First-principles data

[DFT (r2SCAN)] GdRh4B4 [P42/nmc] (remark: the magnetic order is undecided): total magnetic moment per atom = 0.8 Bohr magnetons per atom
[r²SCAN, from the optical spectrum] tetragonal Mg4FeRh5 [P4/mmm]: Drude plasma frequency = 5.75 eV
[hybrid DFT (HSE06)] triclinic V2O3F3 [P1]: calculated direct band gap = 2.16 eV
[r²SCAN+rVV10] rhombohedral Nb4WSe10 [R3m]: bulk modulus B0 = 46 GPa
[Meep, on r²SCAN] rhombohedral MnFe3Si4 [R3], gap: HSE06: two-pitch best-focus delta of the mask = 6.4 nm, dense L/S contrast of the mask = 97.9 %
[Meep, on r²SCAN+rVV10] orthorhombic K2Li2Te5 [Cmcm], gap: own, wavelength: 248, period: 100, width: 30, height: 150: 248 nm extinction ratio as a wire-grid polarizer = 34.9 dB, transmittance of the wire-grid polariser at a wavelength of 248 nm = 44 %
[DFT (r2SCAN)] Co6Zn5In [P2/m]: calculated density = 8.60 g/cm^3, signed distance to the hull of all other phases (positive above) = 113 meV atom⁻¹, E_coh per atom = 3.12 eV per atom, density of states at the Fermi level = 0.33 per eV per atom
[r²SCAN+rVV10] tetragonal Cu2CdSiSe4 [I-42m]: calculated density = 5.49 g/cm^3, signed distance to the hull of all other phases (positive above) = -1 meV atom⁻¹, E_coh per atom = 3.61 eV per atom
[r²SCAN+rVV10] orthorhombic ZrMoN2 [Pnma] (remark: without scattering by electrons; metallic, and in good metals electrons carry most of the heat; the lattice part leaves out scattering by electrons, so may be too high): κ_lat along the a axis at room temperature from the phonon Boltzmann equation in r2SCAN = 13.84 W/m-K, component of the lattice thermal conductivity tensor along b at room temperature (DFT-r2SCAN, BTE) = 21.19 W/m-K, phonon thermal conductivity along the c axis at room temperature from r2SCAN Boltzmann transport calculations = 13.97 W/m-K, isotopically pure average lattice thermal conductivity at room temperature (r2SCAN, BTE) = 18.28 W/m-K, maximum directional lattice thermal conductivity at room temperature from the Boltzmann transport equation with r2SCAN = 21.19 W/m-K
[r²SCAN+U with independent particles and r²SCAN+U's gap, where absorption reaches 1 per μm] NiSnO3 [R-3] (remark: 0.63 eV above the gap): optical absorption edge taken at α = 1 μm⁻¹ = 3.06 eV
[r²SCAN, harmonic] Cu2HgSiTe2Se2 [Fmm2], element: Hg: softest optical mode frequency at the Γ point (r2SCAN, negative for an unstable mode) = 23 cm^-1, frequency of the top phonon branch at Γ at the r2SCAN level, ignoring LO-TO splitting = 377 cm^-1, r2SCAN frequency of the softest cell-doubling mode (imaginary shown as negative) = 19 cm^-1, r2SCAN most negative phonon frequency (0 if no imaginary modes) = 0 cm^-1, maximum phonon energy ħω_max (r²SCAN) = 387 cm^-1, r2SCAN phonon frequency averaged over all modes = 143 cm^-1
[DFT (r2SCAN)] tetragonal Ti4CO(105) surface [I-4m2]: surface energy σ = 2.5 J m⁻²
[DFT (r2SCAN)] hexagonal TiP [P63/mmc]: V/N = 15 Å^3/atom
[r²SCAN's bands fitted to HSE06's (with spin-orbit coupling)] rhombohedral CaMgS2 [R-3m]: HSE06+SOC band gap of the bands used = 3.76 eV
[DFT (r2SCAN)] rhombohedral CaNiPd3O8 [R-3m]: G = 46 GPa, Young's modulus of elasticity = 117 GPa
[DFT (r2SCAN)] orthorhombic ZnSO3 [Pnma]: bulk modulus B0 = 96 GPa
[DFT (r2SCAN)] PrAgSb2 [P4/nmm]: width of the energy window where the principal components of Re ε differ in sign = 0.64 eV, metric chroma (C*) = 1, L* value = 73, a* (CIE 1976 L*a*b*) = 1, yellowness (b*) = 0.0, minimum plasma energy over polarizations = 1.39 eV
[hybrid DFT (HSE06)] Mg3HgTe4 [P-43m]: calculated direct band gap = 1.95 eV, calculated band gap including spin-orbit coupling = 1.66 eV
[r²SCAN+rVV10] monoclinic TlHPO3 [P21/c]: ΔHf = -1.6 eV per atom
[r²SCAN+rVV10] triclinic Cu13Si2 [P-1]: calculated bandgap energy = 0.0 eV
[r²SCAN with independent particles and HSE06's gap, where absorption reaches 1 per μm] tetragonal Sr2Ca2Bi2O [I4/mmm], gap: HSE06, wavelength: 248, thickness: 500 (remark: by direct transitions alone, 0.15 eV above the indirect gap): optical absorption edge taken at α = 1 μm⁻¹ = 1.49 eV
[DFT (r2SCAN)] tetragonal RbInTe2(110) surface [I4/mcm]: surface energy σ = 0.2 J m⁻²
[r²SCAN+rVV10, at 0 K, by one route] chalcopyrite GaAlAs2 [I-42d]: Psp = 0 μC/cm²
[PBEsol, with independent particles] C49 TiSi2 [Cmcm], gap: HSE06: thickness for OD 3 at 193 nm = 31 nm, thin-film refractive index (n) at λ = 193 nm = 1.65, extinction coefficient k of the film at 193 nm = 3.35
[DFT (r2SCAN)] monoclinic SrTcN3 [C2/c]: electron density-of-states effective mass = 6.68 m₀, hole DOS mass = 4.74 m₀, smallest vertical gap to the next band up among states near the conduction band edge = 0.01 eV, electron effective mass in the lightest direction = 1.95 m₀, electron effective mass in the heaviest direction = 9.02 m₀, splitting between the spin-up and spin-down conduction band minima = 0.00 eV
[r²SCAN+rVV10] FeB-type YCu [Pnma]: ΔHf = -0.2 eV per atom; vs measured: YCu (Pm-3m): formation enthalpy -39 kJ/mol
[DFT (r2SCAN)] Ni4GeSi3 [P21/m]: total magnetic moment per atom = 0.0 Bohr magnetons per atom
[hybrid DFT (HSE06)] Sr2Ca2Sb2O [I4/mmm]: calculated bandgap energy = 1.4 eV
[DFT (r2SCAN)] monoclinic TiNb2C2 [C2/c]: G = 100 GPa, Young's modulus of elasticity = 258 GPa
[ensemble Monte Carlo (on r²SCAN's valleys corrected by HSE06)] trigonal Mg2ZnAs2 [P3m1] (remark: with couplings borrowed from higher states): mean electron velocity over the first 50 nm of travel (E = 100 kV/cm) = 1.35 10⁷ cm/s, electron drift velocity vd at E = 100 kV/cm = 0.99 10⁷ cm/s
[Eliashberg theory (on r²SCAN's linear response, with PBEsol's spin-orbit correction)] orthorhombic BaRhSn4 [Cmcm]: r2SCAN electronic specific heat coefficient γ, including any spin-orbit correction = 9.47 mJ/(mol K²), Tc (anisotropic Eliashberg, r2SCAN, any SOC correction included) = 1.9 K, r2SCAN electron-phonon coupling constant λ including any spin-orbit correction = 0.65, isotropic Eliashberg Tc (r2SCAN, SOC-corrected where applicable) = 1.8 K, r2SCAN London penetration depth λL in the clean limit, including any SOC correction = 63 nm, ξ_clean (r²SCAN, incl. spin-orbit coupling correction, if any) = 295 nm
[r²SCAN+rVV10] monoclinic CsCuS3 [C2/c]: total magnetic moment per atom = 0.0 Bohr magnetons per atom